Calculated properties

Q: What does PBE give for a neutral P vacancy defect (v_P) (site 1 of 2) in Ga₂PAs (Cm) (32 atoms per supercell, pure elements as reference)?
A: The defect formation enthalpy ΔHf is 3.22 eV.

Task: estimate the LDA result for an In substitutional on Si (In_Si) (next to 3 C) in GeSi₃C₃Sn (P3m1) (1-in-12 replacement).
Answer: N(E) within ~0.4 eV of EF 0.090 states/eV per atom

Task: estimate the rev-vdW-DF2 result for a sheet of SnGeSSe (P2₁/m) (2 layers thick).
Answer: E_vac − E_VBM 4.93 eV

Experimentally, bulk CdCl2 (R-3m) has a band gap of 6.4 eV (single crystal, near-normal-incidence reflectance).
Task: estimate the PBE0@PBE result for a sheet of cadmium(II) chloride (P4̄m2) (3 layers thick) (remark: doubtful: the cell may not be fully relaxed).
Answer: computed Eg^dir 5.344 eV